Formula & Space group & measured & Functional & Result \\
\hline
anti-CdCl2-type cesium monoxide & - & smallest direct gap = 2.2 eV (powder, 4.2 K, optical absorption) & evGW0 from PBE & least direct gap by evGW0 3.12 eV \\
Nb2C (niobium subcarbide) & P-3m1 & density = 7.85 g/cm³ (Mo2C type, x-ray); Nb2C (hexagonal, P63/mmc): cohesive energy = 8.1 eV per atom (atomization energy from thermochemical data at 298 K) & r2SCAN+rVV10 & density 7.80 g/cm³; cohesive energy 7.68 eV/atom; states at Fermi level 0.275 per eV per atom \\
Li18Ge4O17 & I-4 & - & DFT-r2SCAN & energy of formation -2.1 eV per atom \\
Sr4Fe4O11 & I4/mmm & - & r2SCAN+U & energy of formation -2.3 eV per atom \\